Simulation summary

With GGA-PBE, we obtain for willemite-II silicon nitride a length of lattice vector a of 6.492 Å.
Calculations on P substituting for Se (next to 3 Sb) in a sheet of Bi2Sb4Se6Te3 (1 in 12) with GGA-PBE yield a ΔE_sub of 1.38 eV.
Calculations on a two-dimensional structure of antimony trisulfide (Sb2S3) (space group C2/m) (number of layers: 1) with GGA-PBE yield an electron affinity of 4.60 eV.
With GGA-PBE, we obtain for the (10-10) surface of C14 HfAl2 (space group P63/mmc) (9.0 Å film) (remark: doubtful: it includes the strain energy of another functional's geometry) a surface energy γ of 1.78 J/m2.
With LAK, we obtain for Ta2NbCN2 (space group Amm2) a density of states within about 0.4 eV of the Fermi energy of 0.212 states/eV per atom.
With MACE-MPA-0 (machine-learned potential), we obtain for ScNbO4 (space group Cmc21) a heat of formation of -3.06 eV atom⁻¹.
Calculations on α-sodium metavanadate with LDA yield a calculated lowest direct band-gap energy E_dir of 3.197 eV. Experimentally, it has a band gap of 3.1 eV (powder, 295 K, diffuse reflectance).
Calculations on a sheet of WMoSe3Te with GGA-PBEsol yield a length of lattice vector a of 3.324 Å, a length of lattice vector b of 5.750 Å, a mean nearest-neighbor separation of 2.550 Å, a thickness between the outermost atoms of 3.560 Å and a Te–neighbour distance averaged over the 3 closest atoms of 2.707 Å.
Calculations on a neutral vacancy on the F sublattice (VF) (site 1 of 3) in F8FeMg3 (space group Cmmm) (24-atom simulation cell) with HSE (remark: doubtful) yield a calculated widest gap in the density of states around EF of 1.826 eV.
Calculations on Sb3Al3P2As4 (space group Cm) with MACE-MPA-0 (machine-learned potential) yield a heat of formation of -0.13 eV atom⁻¹.
Calculations on a neutral N vacancy (site 3 of 3) in Zr3CN2 (space group P-1) (24-atom cell) with GGA-PBE yield a density of states within about 0.4 eV of the Fermi energy of 0.307 states/eV per atom.
Calculations on a two-dimensional structure of rhombohedral chromium tribromide (number of layers: 1) with HSE yield a net spin moment of 0.75 μ_B/atom.
Calculations on a neutral Sn-on-Pb antisite in a sheet of PbSi3C3Sn (32-atom cell) with GGA-PBE (remark: doubtful) yield an electron work function of 4.22 eV.
Calculations on GaIn3N3Sb (space group Pm) with PET-OMat-S (machine-learned potential) yield a heat of formation of 0.10 eV atom⁻¹.
With r²SCAN, we obtain for a neutral Zn-on-Pd antisite (ZnPd) (site 2 of 2) in PbPd6Zn (space group P4/mmm) (32-atom simulation cell) a density of states within about 0.4 eV of the Fermi energy of 0.660 states/eV per atom.
With HSE, we obtain for an I atom occupying a Se lattice site (ISe) (next to 3 Hf) in HfSe4Sn (space group P-3m1) (1-in-16 replacement) a calculated widest gap in the density of states around EF of 0.932 eV and a calculated energy gap between occupied and unoccupied states of 0.000 eV.
Calculations on AlInSb2 (space group P-4m2) with PET-OMAD-S (machine-learned potential) yield an energy of mixing ΔE_mix (reference states: AlSb and InSb, both in space group F-43m) of 8.486 meV/atom.
Calculations on AsGa4PSb2 (space group P-42m) with GGA-PBEsol yield a bulk elastic modulus of 62 GPa.
Calculations on Cd4LaNaP4 (space group P2/m) with SevenNet-0 (machine-learned potential) yield a volume of 23.3 A^3/atom.
Calculations on GeO4Si (space group P6_3mc) with revPBE+D3(BJ) yield a heat of formation of -1.96 eV atom⁻¹.
Calculations on a zincblende aluminum arsenide(110) slab (space group F-43m) (t_film = 6.1 Å) with GGA-PBEsol yield an ionisation energy of 5.38 eV. In experiments on AlAs (F-43m), the ionisation energy is 6 eV.
With vdW-DF-cx, we obtain for a two-dimensional structure of Ge4SeTe3 (remark: doubtful: it includes the strain energy of another functional's geometry) a heat of formation of 0.04 eV atom⁻¹.
Calculations on a SSeSn2(11-20) slab (space group R-3m) (t_film = 8.3 Å) with GGA-PBE yield an ionisation energy of 4.68 eV.
With PET-OMat-S (machine-learned potential), we obtain for Fe3Ge6HfMn3 (space group P2) a volume of 14.0 A^3/atom.